| crystal | symmetry | system | experiment | functional | remark | result |
|---|---|---|---|---|---|---|
| Mg2ScBiO6 | R3 | - | - | r2SCAN | - | electron effective mass m* 0.57 m0 |
| CaTiH6 | R-3m | - | - | r2SCAN | - | volume 10 Å3/atom |
| monoclinic Bi2O3 | - | [100] axis strained uniaxially by +1% | unstrained Bi2O3 (β, tetragonal, P-421c): band gap 2.58 eV | evGW0@r2SCAN | - | computed smallest valence-to-conduction band gap at the same k-point 3.595 eV |
| BaInTe2F | P4/mmm | - | - | PET-MAD-S 1.6 (machine-learned potential) | - | modulus of rigidity (Hill average) 26.30 GPa; polycrystalline Young's modulus (Hill) 66.74 GPa; elastic stiffness coefficient c11 97.31 GPa; elastic stiffness coefficient c12 27.74 GPa; elastic stiffness coefficient c13 19.24 GPa; elastic stiffness coefficient c33 105.6 GPa |
| Ta4N5 | I4/m | -1% biaxial strain in the (100) plane | - | MS1 | - | DOS within ~0.2 eV of EF 0.169 states/eV per atom |
| α-CuGaO2 | - | +1.12% [1-100]/[0001] shear strain | unstrained CuGaO2 (Pna21): band gap 1.47 eV (powder, diffuse reflectance absorption edge) | evGW0@PBEsol | - | computed smallest valence-to-conduction band gap at the same k-point 3.380 eV |
| PdSn4 | Ccce | uniaxially strained by +3% along [100], zero transverse strain | - | r2SCAN | doubtful | DOS within ~0.2 eV of EF 0.389 states/eV per atom |
| TiNbRh6In4 | Pmmm | - | - | HSE06 | - | DOS within ~0.4 eV of EF 0.452 states/eV per atom |
| Ta5W4Co | P4/mmm | - | - | r2SCAN | - | DOS within ~0.2 eV of EF 0.626 states/eV per atom |
| Cu5Al6 | Immm | constrained to the Pt5Al6 lattice | - | BEEF-vdW | - | DOS within ~0.4 eV of EF 0.330 states/eV per atom |
| Rb2MoOCl5 | I4mm | - | - | PET-OMat-S (machine-learned potential) | without LO-TO splitting | ω_max(Γ) 867 cm⁻¹ |
| EuAgGa3 | I4mm | - | - | PET-OMat-S (machine-learned potential) | not the ground state | modulus of rigidity (Hill average) 19.75 GPa; polycrystalline Young's modulus (Hill) 52.75 GPa; elastic stiffness coefficient c11 76.77 GPa; elastic stiffness coefficient c12 28.53 GPa; elastic stiffness coefficient c13 50.82 GPa; elastic stiffness coefficient c33 75.50 GPa |